Simulation summary

orthorhombic MgSe in #36 by r2SCAN meta-GGA -> formation energy per atom -1.44 eV per atom; vs observed: MgSe (NaCl type (B1), Fm-3m): formation enthalpy = -272 kJ/mol (298 K)
ternary skutterudite Rh2Ge3Se3 in #148 by r2SCAN+rVV10 -> formation energy per atom -0.56 eV per atom
Ba3Ti2O6(O2) in Cm by r2SCAN+U+rVV10 -> formation energy per atom -3.10 eV per atom
rhombohedral MnFeRhSb2(PO4)6 in #146 by r2SCAN+U -> formation energy per atom -2.13 eV per atom
trigonal Ta4Pt2C3 in #164 by r2SCAN meta-GGA -> formation energy per atom -0.62 eV per atom
trigonal MnCrHfO7 in #163 by r2SCAN+U+rVV10 -> formation energy per atom -2.30 eV per atom
monoclinic Tl7TcP8O16F16 in #12 by r2SCAN+rVV10 -> formation energy per atom -2.20 eV per atom
Pb2ScHf3N3 in Pmm2 by r2SCAN meta-GGA -> formation energy per atom -1.26 eV per atom
Ca4SnAs4 in Cc by r2SCAN meta-GGA -> formation energy per atom -1.09 eV per atom
orthorhombic CdTe in #58 by r2SCAN+rVV10 -> formation energy per atom -0.48 eV per atom; vs observed: CdTe (F-43m): formation enthalpy = -102 kJ/mol (298 K)
tetragonal Ra24Si8O39(O2) in #87, no spin by r2SCAN meta-GGA -> formation energy per atom -2.98 eV per atom
L12 FePd3 by r2SCAN meta-GGA -> formation energy per atom -0.14 eV per atom; vs observed: formation enthalpy = -63.99 kJ/mol (high-temperature direct synthesis calorimetry)